Computed values

According to BEEF-vdW, La2TaN3O (Immm) has a harmonic mean of the directional hole effective masses of 0.417 m_0.

At the r2SCAN level, MoCr2AlC2 (P63/mmc) shows a crystal density of 6.037 g/cc, an average nearest-neighbour interatomic distance of 2.137 Å, a lattice parameter along the a axis of 3.007 Å, a cell length c of 17.62 Å and an average nearest-neighbor distance at the 6-coordinate Mo site of 2.197 Å.

At the PBEsol+SOC level, Mn2PbF6 (No. 162) shows a highest spin magnetic moment among all atomic sites of 4.543 Bohr magnetons and a largest single-atom μ_orb (magnitude) of 0.007 Bohr magnetons.

At the LDA level, Na3Sr3Sb2Bi (No. 189) shows an average electron effective mass of 0.11 m_0.

At the MS-PBEl level, FeTe3 (No. 11) (remark: doubtful: it includes the strain energy of another functional's geometry) shows a ΔHf of 0.04 eV atom⁻¹.

At the r2SCAN+rVV10 level, ZrNbSTe3 (No. 156) shows a volume per atom of 26.7 Å^3/atom.

According to SCAN+rVV10, Ag5ScAs (No. 123) has an electronic density of states near the Fermi level (within about 0.2 eV) of 0.494 states/eV per atom.

At the PBEsol level, Sc2YSiC (No. 123) (remark: without LO-TO splitting) shows a highest optical phonon frequency at Γ of 532 1/cm.

At the RPA@r2SCAN level, BaLaPSe (R3m) shows a ΔHf of -1.93 eV atom⁻¹.

At the TM level, Co2Ni5SiGe3 (No. 156) shows an electronic density of states near the Fermi level (within about 0.4 eV) of 0.676 states/eV per atom.

At the WC level, HfMg3Se2Br6 (No. 14) shows a computed electronic band gap of 1.61 eV.

At the PBEsol+DMFT level, CoPd5 (Cmmm) shows a highest long-lived on-site d-electron moment in the paramagnetic (PM) phase of 1.925 Bohr magnetons and a largest instantaneous d-shell moment m_inst of 2.010 Bohr magnetons.

According to PBEsol, In3B2As2Sb3 (No. 160) has a ΔHf of 0.48 eV atom⁻¹.

According to B1WC, PbTi3O7 (P21/m) (-3% uniaxial strain along [010]) has a computed direct gap Eg,dir of 3.522 eV.

At the HSE06 level, Ga2NbTiAs2 (No. 99) shows a bulk modulus B of 126 GPa.

According to rVV10, C6H10S2 (No. 14) has a harmonic mean of the directional hole effective masses of 1.338 m_0.

At the r2SCAN+D3(BJ) level, C18H4Br4N4S4 (No. 2) (remark: doubtful) shows an average electron effective mass of 1.34 m_0.

At the r2SCAN level, UAsSe (No. 129) shows a net magnetization of 0.88 μB/atom. In experiments on it, the saturation moment per atom is 0.43 μB (4.2 K, spontaneous moment from easy-axis magnetisation).

According to r2SCAN, Al8Ga4AuPtLa2 (No. 139) has a bulk modulus B of 96 GPa.

According to SevenNet-0 (machine-learned potential), Ru2Ir3Co (Amm2) (+2% uniaxial strain along [100], other dimensions held) has an E_strained − E_unstrained of 7.312 meV per atom and a σ (uniaxial, tension positive) of 8.142 GPa.

At the PET-MAD-S 1.6 (machine-learned potential) level, NaClF (I4/mmm) (+1.6% biaxial strain in the (110) plane) shows a volume per atom of 17.4 Å^3/atom.

At the PBEsol level, Au2SiSe3 (No. 9) shows a crystal density of 7.934 g/cc, an average nearest-neighbour interatomic distance of 2.365 Å, a lattice parameter along the a axis of 6.743 Å, a b of 12.61 Å, a cell length c of 6.505 Å and a lattice angle β of the conventional cell of 93.84 deg.

At the PBEsol level, Al3Co2Fe7 (No. 71) (Immm atomic arrangement with 67% mixed pairs) shows a lattice parameter along the a axis of 3.992 Å, a b of 5.652 Å, a cell length c of 11.98 Å, a crystal density of 7.244 g/cc and an average nearest-neighbour interatomic distance of 2.437 Å.

At the PBEsol level, GaIr2Mn (No. 225) shows a θD from elastic constants of 347.9 K.